First-principles data

Calculations on In2SnPb intermetallic in I-4m2, #119 ([010] axis strained by +2%, remaining dimensions unchanged) with DFT-LDA yield a lowest optical-branch frequency at the BZ center (negative for an imaginary mode) of 52.49 1/cm. With DFT (PBEsol), we obtain for Zn2SeS in R3m a crystallographic density D_x of 5.767 g/cm3, an average nearest-neighbor distance of 2.558 Å, a length of lattice vector a of 3.603 Å, a c-axis length of 18.58 Å and an average Zn-site bond length (6 nearest neighbors) of 2.594 Å. With HSE06 hybrid DFT, we obtain for V2Ru in P-3m1 (on the lattice of Ta2Ru) a DOS near E_F (about ±0.2 eV) of 0.406 states/eV per atom. With HSE06 hybrid DFT, we obtain for Sc2RhZn intermetallic in P4/mmm, #123 a DOS near E_F (about ±0.2 eV) of 0.368 states/eV per atom, an isotropic shear modulus μ (Hill approximation) of 55.57 GPa, a Hill-averaged Young's modulus of 141.7 GPa, a single-crystal elastic constant C11 of 177.3 GPa, a single-crystal elastic constant C12 of 70.93 GPa and a single-crystal elastic constant C13 of 78.93 GPa. As measured, unstrained AlAs (F-43m) has a volume of 22.67 Å³/atom (diffraction). Calculations on zinc-blende AlAs in F-43m (+2% biaxial strain in the (111) plane) with PBEsol+D4 yield a V/N of 23.1 Å3/atom. With DFT (PBEsol), we obtain for sodium lithium gallium iodide (Na2LiGaI4) in I4/mmm, #139 (remark: without LO-TO splitting) a highest-frequency Γ mode without LO–TO splitting of 200 1/cm. Experiment gives BeO (P63mc) a static permittivity of 6.4 (298 K, at 10 GHz). Calculations on BeO in P42/mnm with LDA+U yield a total (electronic + ionic) dielectric constant of 6.7. With r2SCAN meta-GGA, we obtain for calcium magnesium selenide (CaMgSe2) in Cmcm, #63 (at the lattice parameters of CaMgS2) a calculated VBM–CBM gap of 2.70 eV. Calculations on ordered Si0.75Ge0.25S2 in I-42m, #121 with HISS+SOC (remark: doubtful: it includes the strain energy of another functional's geometry) yield an energy relative to the composition-weighted average of GeS2 and SiS2 in their P42/nmc forms of -0.865 meV/atom. With B3LYP, we obtain for strontium scandium oxide (Sr2Sc2O5) in P4/mmm, #123 a V/N of 14.9 Å3/atom. Calculations on PbSi4C in Imm2, #44 with vdW-DF3-opt1 yield a V/N of 19.4 Å3/atom. With PET-OMAD-S (machine-learned potential), we obtain for InAl3P2SbAs in Cm a formation energy per atom of -0.31 eV per atom. Calculations on cadmium mercury zinc sulfide (CdHg2Zn2S5) in Imm2, #44 with DFT (PBEsol) yield a V/N of 22.6 Å3/atom. With HSE06+D3(BJ), we obtain for ordered Zr0.5Ti0.5S2 in P2/m, #10 a calculated VBM–CBM gap of 0.72 eV. With r2SCAN meta-GGA, we obtain for strontium zinc phosphide (SrZn2P2) in P-3m1, #164 (3 GPa) a hole conductivity effective mass (directional harmonic mean) of 0.239 m_0. Calculations on LaPd2Pt2Ag intermetallic in Imm2, #44 with r2SCAN meta-GGA yield a length of lattice vector a of 5.373 Å, a lattice parameter b of 5.389 Å, a c-axis length of 7.653 Å, a crystallographic density D_x of 12.73 g/cm3, an average nearest-neighbor distance of 2.834 Å and a mean nearest-neighbour (NN) distance of platinum for a coordination number of 6 of 2.694 Å. With rev-vdW-DF2, we obtain for barium palladium zinc germanide (BaPdZn2Ge) in Imm2, #44 (2 GPa) a DOS near E_F (about ±0.2 eV) of 0.408 states/eV per atom. Calculations on B2AlInPAs3 in Cm, #8 with DFT (PBEsol) yield a formation energy per atom of 0.08 eV per atom. With r2SCAN meta-GGA, we obtain for α-Zr in P63/mmc a DOS near E_F (about ±0.2 eV) of 0.890 states/eV per atom, a Fermi velocity averaged over the Fermi surface of 3.377 10⁵ m/s, an orientationally averaged unscreened plasma frequency of 4.035 eV, an unscreened plasma energy in the basal plane of 3.895 eV, a ħω_p,c of 4.301 eV and a direction-averaged ρλ of 14.70 10⁻¹⁶ Ω m². Calculations on RbAlPH in P63mc (-3% biaxial strain in the (0001) plane) with r2SCAN meta-GGA yield a strain energy of 14.37 meV/atom and a ⟨σ_∥⟩ (tension positive) of -3.657 GPa. Calculations on RbCu3SSe in P3m1, #156 (at the lattice parameters of CsCu3SSe) with MS0 yield a calculated VBM–CBM gap of 1.59 eV. With DFT (PBEsol), we obtain for Mg2PN3 in Cmc21 (+1% uniaxial strain along [001]) a lowest optical-branch frequency at the BZ center (negative for an imaginary mode) of 226.1 1/cm, a mean clamped-ion dielectric constant of 4.301 and a static refractive index n(0) averaged over directions of 2.074. Calculations on BaInSiH in P3m1, #156 with DFT (PBEsol) yield an isotropic shear modulus μ (Hill approximation) of 35.15 GPa, a Hill-averaged Young's modulus of 84.19 GPa, a single-crystal elastic constant C11 of 121.5 GPa, a single-crystal elastic constant C12 of 32.91 GPa and a single-crystal elastic constant C13 of 24.44 GPa. Calculations on SrSn2Bi intermetallic in P4/mmm, #123 with DFT (PBEsol) yield a V/N of 28.7 Å3/atom. With DFT (PBEsol), we obtain for BeZn4S3Te2 in R3m, #160 a single-crystal elastic constant C13 of 38.69 GPa, a single-crystal elastic constant C33 of 131.0 GPa, a single-crystal elastic constant C44 of 26.20 GPa, a VRH Poisson's ratio of 0.303, a polycrystalline P-wave velocity of 4.665 km s⁻¹ and a v_t (polycrystal) of 2.482 km s⁻¹. With r2SCAN meta-GGA, we obtain for Ru2PtAl3 in P2/m a DOS near E_F (about ±0.4 eV) of 0.309 states/eV per atom. With DFT (PBEsol), we obtain for Gd2MnCo2 intermetallic in Immm, #71 a length of lattice vector a of 3.921 Å, a lattice parameter b of 5.193 Å, a c-axis length of 8.453 Å, a crystallographic density D_x of 9.402 g/cm3 and an average nearest-neighbor distance of 2.564 Å. With SevenNet-0 (machine-learned potential), we obtain for BaMn2Bi2 intermetallic in P-3m1, #164 (remark: not the ground state) a formation energy per atom of -0.11 eV per atom. In the lab, TlF (Pbcm) at ambient pressure shows a refractive index of 2.055 (at 589 nm). With HSE06+BSE, we obtain for thallium(I) fluoride in P4/nmm, #129 (1 GPa) a n_BSE(589 nm) of 2.656. Calculations on NaErPoTe in R-3m, #166 with HSE06 hybrid DFT (remark: not the ground state) yield a largest local spin magnetic moment μ_spin of 3.015 μB. Calculations on strontium yttrium silver selenide (SrYAgSe3) in C2/m, #12 with DFT (PBEsol) yield a Debye temperature from elastic wave velocities of 245.9 K. With rVV10, we obtain for ordered PtSe1.2Te0.8 in P3m1, #156 (uniaxial strain ε = +2.25% along [11-20]) a lowest optical-branch frequency at the BZ center (negative for an imaginary mode) of 19.71 1/cm.